DFT results

PET-OMat-S (machine-learned potential) run on CoPtAs (F-43m) finished: average volume per atom = 15.3 Å^3/atom
DFT (r2SCAN) run on tetragonal Ni3Mo2CoGeSi5 (P4mm) finished: average volume per atom = 12.6 Å^3/atom
HSE12s run on trigonal NiIr2 (P-3m1), -1.5% biaxial strain in the (11-20) plane finished: average volume per atom = 12.6 Å^3/atom
DFT (PBEsol) run on orthorhombic NbZrCN (Pmma), +1% biaxial strain in the (001) plane finished: average volume per atom = 11.6 Å^3/atom
PET-MAD-S 1.6 (machine-learned potential) run on tetragonal PtZr8 (I4/mmm) finished: average volume per atom = 21.9 Å^3/atom
PET-OMat-S (machine-learned potential) run on Mn2Co21B6 (Fm-3m), -1.5% biaxial strain in the (001) plane finished: average volume per atom = 9.5 Å^3/atom
hybrid DFT (HSE06) run on monoclinic LuSbO4 (P2_1/c) finished: average volume per atom = 12.2 Å^3/atom
DFT (PBEsol) run on tetragonal Co2TiTa (P4/mmm), -1.5% uniaxial strain along [001] finished: average volume per atom = 13.2 Å^3/atom
PET-OMAD-S (machine-learned potential) run on tetragonal VTi4Ge3 (I4/mcm), -1.2% uniaxial strain along [110] finished: average volume per atom = 14.9 Å^3/atom
HISS run on trigonal Al2CrTa3C2 (P3m1), +3% biaxial strain in the (0001) plane finished: average volume per atom = 13.7 Å^3/atom
DFT (PBEsol) run on Ga4Al2As3Sb3 (P3m1) finished: average volume per atom = 25.8 Å^3/atom
r2SCAN+rVV10 run on tetragonal InZn2Y2 (P4/mbm) finished: average volume per atom = 22.4 Å^3/atom
DFT (r2SCAN) run on orthorhombic cobalt monoboride (Pnma) finished: average volume per atom = 7.6 Å^3/atom; vs experiment: volume 7.86 Å³/atom (diffraction)
EAM (force field) run on WAu3 (Pmmn) finished: average volume per atom = 17.5 Å^3/atom
DFT (PBEsol) run on monoclinic FeRuNaP2 (C2) (remark: doubtful: it relaxed to a cell whose proportions differ from the given one's by over 8%) finished: average volume per atom = 14.3 Å^3/atom
PET-OMAD-S (machine-learned potential) run on chalcopyrite copper gallium disulfide (I-42d) finished: average volume per atom = 18.3 Å^3/atom; vs experiment: volume 18.75 Å³/atom (diffraction)
MACE-MPA-0 (machine-learned potential) run on orthorhombic CuLuCaS3 (Cmcm) finished: average volume per atom = 20.0 Å^3/atom
DFT (r2SCAN) run on HfTiNi4Si4 (Cmmm) finished: average volume per atom = 13.1 Å^3/atom
LC-ωPBE run on antiperovskite SnBa3O finished: average volume per atom = 32.3 Å^3/atom; vs experiment: volume 32.34 Å³/atom (diffraction)
PET-OMat-S (machine-learned potential) run on oxyvanite (trivanadium pentoxide) finished: average volume per atom = 10.8 Å^3/atom; vs experiment: volume 10.17 Å³/atom (diffraction)
DFT (PBEsol) run on cubic spinel magnesium manganese(III) oxide (Fd-3m) finished: average volume per atom = 10.7 Å^3/atom; vs experiment: MgMn2O4 (I41/amd): volume 10.88 Å³/atom (diffraction)
SCAN+rVV10 run on RhPdBi (P4/nmm) finished: average volume per atom = 18.4 Å^3/atom
DFT (PBEsol) run on hexagonal titanium mononitride (P6_3/mmc), at 1.5 GPa finished: average volume per atom = 9.6 Å^3/atom; vs experiment: TiN (Fm-3m) at ambient pressure: volume 9.51 Å³/atom (diffraction)
DFT (PBEsol) run on monoclinic Si2GeC3 (Cm), Cm order with 50% unlike pairs finished: average volume per atom = 10.9 Å^3/atom
MACE-MPA-0 (machine-learned potential) run on monoclinic Al2AgCuS2Te2 (C2), P1 order with 50% unlike pairs finished: average volume per atom = 24.7 Å^3/atom
optB88-vdW run on trigonal Ti2Sn2S3Te5 (P3m1) finished: average volume per atom = 27.9 Å^3/atom
hybrid DFT (HSE06) run on trigonal Cd3MgSeTe3 (P3m1), -2.4% biaxial strain in the (0001) plane finished: average volume per atom = 32.3 Å^3/atom
WC run on InScZnO4 (R3m) finished: average volume per atom = 12.6 Å^3/atom
SevenNet-0 (machine-learned potential) run on tetragonal Ni2CoPt12 (I4/m) finished: average volume per atom = 14.9 Å^3/atom
PET-OMAD-S+D3(BJ) (machine-learned potential) run on monoclinic C6Br6 (P2_1/c) finished: average volume per atom = 19.2 Å^3/atom
DFT (r2SCAN) run on tetragonal Al3CuCo3Ir (P4mm) finished: average volume per atom = 12.4 Å^3/atom
DFT (LDA) run on cubic MnMoVGe (F-43m) (remark: not the ground state; doubtful) finished: average volume per atom = 12.8 Å^3/atom